{"formula": "indium monobismuthide", "sg": "No. 129", "xc": "r2SCAN+D3(BJ)", "D(E) averaged from about 0.2 eV below to about 0.2 eV above EF [states/eV per atom]": 0.243}
{"formula": "PbVO₂H", "sg": "No. 123", "xc": "BLYP", "remark": "not the ground state", "formation energy per atom [eV/atom]": -1.29}
{"formula": "Zn₆SeTe₅", "sg": "No. 115", "xc": "GGA-PBEsol", "lowest q = 0 optical phonon frequency ν_opt (minus sign if imaginary) [cm-1]": 37.79}
{"formula": "MgGeN2", "sg": "R3m", "xc": "PET-OMat-S (machine-learned potential)", "formation energy per atom [eV/atom]": -0.43}
{"formula": "MgBe₅S₂Te₄", "sg": "No. 156", "case": "uniaxial strain ε = -3% along [0001]", "xc": "GGA-PBEsol", "strain energy [meV/atom]": 7.673, "tension-positive uniaxial stress [GPa]": -3.922}
{"formula": "ZnHfAs₂ (zinc hafnium arsenide)", "sg": "No. 166", "xc": "GGA-PBEsol", "remark": "without LO-TO splitting", "highest-frequency Γ mode without LO–TO splitting [cm-1]": 197}
{"formula": "Y2SnMoO8", "sg": "I-4", "xc": "r2SCAN-L", "remark": "doubtful", "orientationally averaged effective hole mass (harmonic average) [m_e]": 3.479}
{"formula": "intermetallic Pd₂Ag₂Al", "sg": "No. 139", "case": "shear strain of +3% between the [100] and [001] directions", "xc": "EAM (force field)", "strain energy [meV/atom]": 2.420, "σ_shear [GPa]": 1.601}
{"formula": "Mn8B3C", "sg": "P422", "xc": "r2SCAN meta-GGA", "remark": "doubtful: the cell and its end members may not have kept one structure", "enthalpy of mixing ΔH_mix from the I4/mcm end members Mn₂B and Mn₂C [meV/atom]": 41.75}
{"formula": "CsNaZnS₂ (cesium sodium zinc sulfide)", "sg": "No. 15", "xc": "optPBE-vdW", "me* [m_e]": 0.27}
{"formula": "Rh2In2Sn", "sg": "P-3m1", "xc": "HSE06 hybrid DFT", "D(E) averaged from about 0.2 eV below to about 0.2 eV above EF [states/eV per atom]": 0.334}
{"formula": "Ta₂VRu₃Co₃Pt₃", "sg": "No. 2", "xc": "r2SCAN meta-GGA", "mean separation ⟨d⟩ between tantalum and its 12 closest neighbors [Å]": 2.691}
{"formula": "intermetallic VCo₃Al₂", "sg": "No. 123", "xc": "DFT-LDA", "magnetization M [μB per atom]": 0.31}
{"formula": "MnRu2Bi", "sg": "Fm-3m", "xc": "GGA-PBEsol", "D(E) averaged from about 0.2 eV below to about 0.2 eV above EF [states/eV per atom]": 0.741, "average Fermi velocity [10⁵ m/s]": 2.729, "near-EF spin polarization [%]": 92.71, "G_VRH [GPa]": 78.81, "VRH Young's modulus [GPa]": 208.6, "elastic stiffness coefficient c11 [GPa]": 277.2}
{"formula": "Cs₂NaLuI₆ (cesium sodium lutetium iodide)", "sg": "No. 225", "xc": "GGA-PBEsol", "isotropic Poisson ratio (VRH)": 0.284, "isotropic aggregate VP [km s⁻¹]": 2.266, "speed of sound (shear waves, polycrystal) [km s⁻¹]": 1.244, "Debye temperature derived from elastic moduli [K]": 117.6}
{"formula": "intermetallic Sr₂Sc", "sg": "No. 166", "xc": "HISS", "remark": "without LO-TO splitting", "highest-frequency Γ mode without LO–TO splitting [cm-1]": 155}
{"formula": "BaCo₂Si₂ (barium cobalt silicide)", "sg": "No. 139", "xc": "SevenNet-l3i5 (machine-learned potential)", "cell volume per atom [Å³/atom]": 18.9}
{"formula": "Na₂Al₂OSe₃", "sg": "No. 5", "xc": "r2SCAN meta-GGA", "ρ [g/cm^3]": 3.326, "avg. NN distance rNN [Å]": 2.183, "unit-cell parameter a [Å]": 10.36, "unit cell dimension b [Å]": 6.388, "unit-cell parameter c [Å]": 6.086, "β (conventional cell) [degrees]": 119.0}
{"formula": "Sc2InAlN4", "sg": "Cmmm", "case": "-1% biaxial strain in the (100) plane", "xc": "r2SCAN0", "calculated energy band gap [eV]": 3.02}
{"formula": "ZrNiGe half-Heusler", "case": "+3% (001) biaxial strain", "xc": "PET-OMat-S (machine-learned potential)", "remark": "without LO-TO splitting", "highest-frequency Γ mode without LO–TO splitting [cm-1]": 237}
{"formula": "Pb₃SnSe₃Te", "sg": "No. 160", "case": "-1% (0001) biaxial strain", "xc": "GGA-PBEsol", "cell volume per atom [Å³/atom]": 28.8}
{"formula": "intermetallic Hf₄AgGa", "sg": "No. 97", "xc": "HSE06 hybrid DFT", "formation energy per atom [eV/atom]": -0.13}
{"formula": "omega-elemental tantalum", "xc": "r2SCAN meta-GGA", "D(E) averaged from about 0.2 eV below to about 0.2 eV above EF [states/eV per atom]": 0.971, "average Fermi velocity [10⁵ m/s]": 4.948}
{"formula": "intermetallic ZrTiAg", "sg": "No. 123", "case": "keeping the ZrTiCu lattice", "xc": "r2SCAN meta-GGA", "avg. NN distance rNN [Å]": 2.808, "d_avg (Ag site to first-shell neighbours) [Å]": 2.879}
{"formula": "chalcopyrite silver gallium ditelluride", "case": "+3% (110) biaxial strain", "xc": "HSE06 hybrid DFT", "cell volume per atom [Å³/atom]": 32.0, "experiment": "unstrained AgGaTe2 (I-42d): volume 29.51 Å³/atom (diffraction)"}
{"formula": "Ba₂RuInO₆ (barium ruthenium indium oxide)", "sg": "No. 225", "case": "+1.5% biaxial strain in (111), no Poisson relaxation", "xc": "HSE06 hybrid DFT", "remark": "not the ground state", "magnetization M [μB per atom]": 0.30}
{"formula": "W2Ta", "sg": "Cmmm", "xc": "GGA-PBEsol", "lowest q = 0 optical phonon frequency ν_opt (minus sign if imaginary) [cm-1]": 121.4}
{"formula": "Ga₂Al₂N₃P", "sg": "No. 156", "case": "-0.8% (0001) biaxial strain", "xc": "PET-OMat-S (machine-learned potential)", "remark": "without LO-TO splitting", "highest-frequency Γ mode without LO–TO splitting [cm-1]": 712}
{"formula": "3R-moly disulfide", "sg": "No. 160", "xc": "BEEF-vdW", "calculated energy band gap [eV]": 1.19}
{"formula": "LiAlSi₂O₆", "sg": "No. 21", "xc": "sX-LDA", "calculated minimum direct band gap [eV]": 6.788}
{"formula": "intermetallic NbRu₂Pt", "sg": "No. 12", "xc": "WC", "D(E) averaged from about 0.4 eV below to about 0.4 eV above EF [states/eV per atom]": 0.744}
{"formula": "intermetallic WRu₂Cu", "sg": "No. 123", "xc": "HSE06 hybrid DFT", "calculated energy band gap [eV]": 0.00}